Simulation summary

Task: estimate the GFN1-xTB (tight binding) result for orthorhombic ordered PbS0.25Se0.5Te0.25 (Imma, No. 74) (Imma chemical order, 62% hetero-pairs).
Answer: shear modulus (VRH average) 48.52 GPa, E_VRH 125.4 GPa, largest normal-mode wavenumber at the simulation cell's Brillouin-zone center 221.8 cm⁻¹, total-energy difference E − E(ordered P2/m) 36.59 meV atom⁻¹, Poisson's ratio νH in the Hill approximation 0.292 and vL (polycrystal) 4.291 km/s

Task: estimate the PBEsol result for cubic Cr6IrRh (Pm-3, No. 200) (+2% (001) biaxial strain, out-of-plane dimension fixed).
Answer: computed band gap 0.0 eV

Q: What does GAM give for monoclinic CaFeOSe (P21, No. 4)?
A: The highest spin magnetic moment among all atomic sites is 3.364 μB.
Measurements on CaFeOSe (Cmc21) find an ordered moment of 3.52 μB (for Fe, 5 K, powder neutron diffraction).

Task: estimate the MACE-MPA-0 (machine-learned potential) result for tetragonal NbO2 (I41/amd, No. 141).
Answer: volume per atom 13 Å³ per atom
Experimentally, NbO2 (I41/a) has a volume of 11.59 Å³/atom (diffraction).

Task: estimate the MACE-MPA-0 (machine-learned potential) result for cubic Mg6GeO8 (Fm-3m, No. 225).
Answer: shear modulus (VRH average) 94.78 GPa, E_VRH 229.3 GPa, c11 228.1 GPa, c12 83.53 GPa, c44 113.6 GPa and Poisson's ratio νH in the Hill approximation 0.210

Q: What does rev-vdW-DF2 give for orthorhombic ZrNiAs (Cmcm, No. 63)?
A: The volume per atom is 17 Å³ per atom.

Q: What does r²SCAN give for tetragonal Cs3NiO2 (P42/mnm, No. 136)?
A: The E_form is -1.1 eV atom⁻¹.

Q: What does r²SCAN give for VCrIr6 (P4/mmm)?
A: The N(E) within ~0.2 eV of EF is 0.664 states/eV per atom, the spin polarization near the Fermi level is 37.56 %, the highest spin magnetic moment among all atomic sites is 2.419 μB and the orbital magnetic moment μL of the most magnetic species is 0.032 μB.

Q: What does HSE06+BSE give for cubic LiNbCoAl (F-43m, No. 216) (-2.4% axial strain along [110] at fixed cross-section)?
A: The median optical excitation energy is 2.644 eV.

Task: estimate the HSE06 result for K2Sb2SSe3 (P1) (at 4 GPa).
Answer: computed lowest direct bandgap 1.686 eV and hole effective mass mh* harmonically averaged over directions 0.487 mₑ

Task: estimate the AM05 result for orthorhombic Sc2BiSbO8 (Cmmm, No. 65).
Answer: computed lowest direct bandgap 0.520 eV

Task: estimate the MACE-MPA-0 (machine-learned potential) result for Sr2TaNbN2O4 (P4bm).
Answer: E_form -2.4 eV atom⁻¹

Task: estimate the r²SCAN result for monoclinic ordered Mg4PdAg2Sn0.5Si0.5 (C2/m, No. 12) (under 6 GPa).
Answer: N(E) within ~0.4 eV of EF 0.259 states/eV per atom

Task: estimate the PBEsol result for Co3Ge (P63/mmc).
Answer: total magnetic moment per atom 0.7 μB per atom

Q: What does r²SCAN give for A15 Nb3Al (Pm-3n, No. 223)?
A: The cell parameter a is 5.184 Å, the theoretical density is 7.286 g/cc and the mean nearest-neighbour (NN) spacing is 2.669 Å.
Measurements on Nb3Al (Pm-3n) find a = 5.187 Å (Cr3Si type, as cast) and a density of 7.2 g/cm³.

Task: estimate the mBEEF result for cubic MgAu2Ga (Fm-3m, No. 225) (+1.6% (001) biaxial strain).
Answer: N(E) within ~0.2 eV of EF 0.258 states/eV per atom and avg. Fermi velocity vF 12.07 10⁵ m/s

Q: What does PBEsol0 give for trigonal ordered In0.5Al0.5WO4 (P-3m1, No. 164)?
A: The optical absorption threshold at 10 per micron is 6.156 eV, the reflectance R at λ = 589 nm is 8.982 %, the refractive index n (λ = 589 nm) is 1.856, the k (589 nm) is 0.000, the refractive index n (λ = 193 nm) is 2.448 and the k (193 nm) is 0.579.

Q: What does GW (G0W0@r²SCAN) give for Sr3GeO (Pnma) (+2.4% uniaxial strain along [010]) (remark: doubtful: the k-mesh, or the interpolation on it, may be too coarse)?
A: The computed band gap is 0.8 eV.

Q: What does HSE06 give for orthorhombic PdAg2Se (Cmcm, No. 63) (-2.25% (001) biaxial strain)?
A: The computed band gap is 0.0 eV.

Q: What does BLYP give for rhombohedral LaCsSeTe (R3m, No. 160)?
A: The volume per atom is 43 Å³ per atom.

Q: What does r²SCAN+rVV10 give for NiSeO3 (Pnma) (-3% biaxial strain in the (001) plane) (remark: not the ground state)?
A: The hole effective mass mh* harmonically averaged over directions is 1.876 mₑ and the highest spin magnetic moment among all atomic sites is 1.699 μB.
Experimentally, unstrained NiSeO3 (Pnma) has an ordered moment of 2.11 μB (for Ni, 2.3 K, neutron powder diffraction).

Q: What does rVV10 give for monoclinic C4H7I2NS2 (Cc, No. 9) (under 5 GPa)?
A: The volume per atom is 12 Å³ per atom.
When C4H7I2NS2 (Cc) at ambient pressure is measured, the volume is 15.58 Å³/atom (293 K, diffraction).

Q: What does MACE-MPA-0 (machine-learned potential) give for Nb5W (P4/mmm)?
A: The volume per atom is 18 Å³ per atom.

Q: What does HSE06 give for monoclinic SrWO4 (P2/c, No. 13) (+3% axial strain along [001] at fixed cross-section)?
A: The computed band gap is 4.6 eV.